Simulation summary

Task: estimate the PBEsol result for chalcopyrite ZnSnP2 (I-42d, no. 122) (at 2 GPa).
Answer: calculated band gap 0.9 eV
In experiments on ZnSnP2 (chalcopyrite, I-42d) at ambient pressure, the band gap is 1.45 eV.

Task: estimate the rVV10 result for CsNaCdO2 (C2/m, no. 12).
Answer: calculated band gap 1.2 eV

Q: What does TM give for Ta2C (P-31m, no. 162)?
A: The volume is 14 Å³/atom.
When Ta2C (P-3m1) is measured, the volume is 13.77 Å³/atom (293 K, diffraction).

Q: What does LDA give for Sn3SSe3Te2 (P3m1, no. 156)?
A: The density of states within about 0.2 eV of the Fermi level is 0.273 states/eV per atom.

Task: estimate the LDA result for Au2BrI (P42cm).
Answer: volume 27 Å³/atom

Task: estimate the PBEsol result for SnPb3STe3 (Pmm2, no. 25).
Answer: formation energy -0.4 eV/atom

Task: estimate the HSE06 result for CoPdGe4 (R-3m, no. 166) (-1% biaxial strain in the (0001) plane).
Answer: density of states within about 0.2 eV of the Fermi level 0.229 states/eV per atom, energy relative to the unstrained cell 2.159 meV/atom and mean in-plane stress, positive in tension -2.067 GPa

Task: estimate the HSE06 result for PbMgZn2Se2Te2 (Cm, no. 8).
Answer: lowest optical phonon at the zone centre (negative if imaginary) 41.10 cm⁻¹

Q: What does HSE06+BSE give for Mg4ZnO5 (I4/mmm) (+1.2% biaxial strain in the (001) plane)?
A: The refractive index at 589 nm with excitons is 1.905.

Q: What does optB86b-vdW give for TaCo (Pm-3m, no. 221) (on the lattice of VCo)?
A: The magnetic moment is 0.0 μB/atom.

Task: estimate the SevenNet-l3i5 (machine-learned potential) result for PbSc2RuO6 (R3, no. 146) (remark: without LO-TO splitting).
Answer: highest zone-center phonon 575 cm-1

Q: What does mBJ give for SrCa3Te2S2 (Cmmm)?
A: The calculated smallest direct gap is 2.526 eV.